{"formula": "orthorhombic Ta₂ZnAl", "sg": "Amm2, #38", "case": "under biaxial strain of +2% in the (001) plane", "xc": "PET-MAD-S 1.6 (machine-learned potential)", "remark": "without LO-TO splitting", "highest-frequency Γ mode without LO–TO splitting [cm⁻¹]": 371}
{"formula": "tetragonal MgSc₂Ti", "sg": "P4/mmm, #123", "xc": "r2SCAN", "remark": "without LO-TO splitting", "highest-frequency Γ mode without LO–TO splitting [cm⁻¹]": 264}
{"formula": "CsAgBr2", "sg": "P4/nmm", "xc": "r²SCAN+D3(BJ)-ATM", "remark": "without LO-TO splitting", "highest-frequency Γ mode without LO–TO splitting [cm⁻¹]": 161}
{"formula": "rhombohedral CdZn₃Se₃Te", "sg": "R3m, #160", "xc": "r2SCAN", "remark": "without LO-TO splitting", "highest-frequency Γ mode without LO–TO splitting [cm⁻¹]": 197}
{"formula": "dreyerite (BiVO₄)", "case": "under uniaxial strain of +1.6% in the [100] direction", "experiment": "unstrained BiVO4 (I41/amd): highest zone-centre phonon = 858 cm⁻¹ (Raman)", "xc": "HSE06", "remark": "without LO-TO splitting", "highest-frequency Γ mode without LO–TO splitting [cm⁻¹]": 899}
{"formula": "cubic Cs₂NaCdF₆", "sg": "Fm3̄m, #225", "case": "under biaxial strain of +2.4% in the (001) plane", "xc": "r2SCAN", "remark": "without LO-TO splitting", "highest-frequency Γ mode without LO–TO splitting [cm⁻¹]": 413}
{"formula": "monoclinic Sr₅CaAg₄Hg₂", "sg": "C2/m, #12", "case": "in the Sr₅CaAg₄Zn₂ lattice", "xc": "PET-OMat-S (machine-learned potential)", "remark": "without LO-TO splitting", "highest-frequency Γ mode without LO–TO splitting [cm⁻¹]": 146}
{"formula": "trigonal ScGaAlN₃", "sg": "P3m1, #156", "case": "under uniaxial strain of +0.5% in the [11̄00] direction", "xc": "PBEsol", "remark": "without LO-TO splitting", "highest-frequency Γ mode without LO–TO splitting [cm⁻¹]": 699}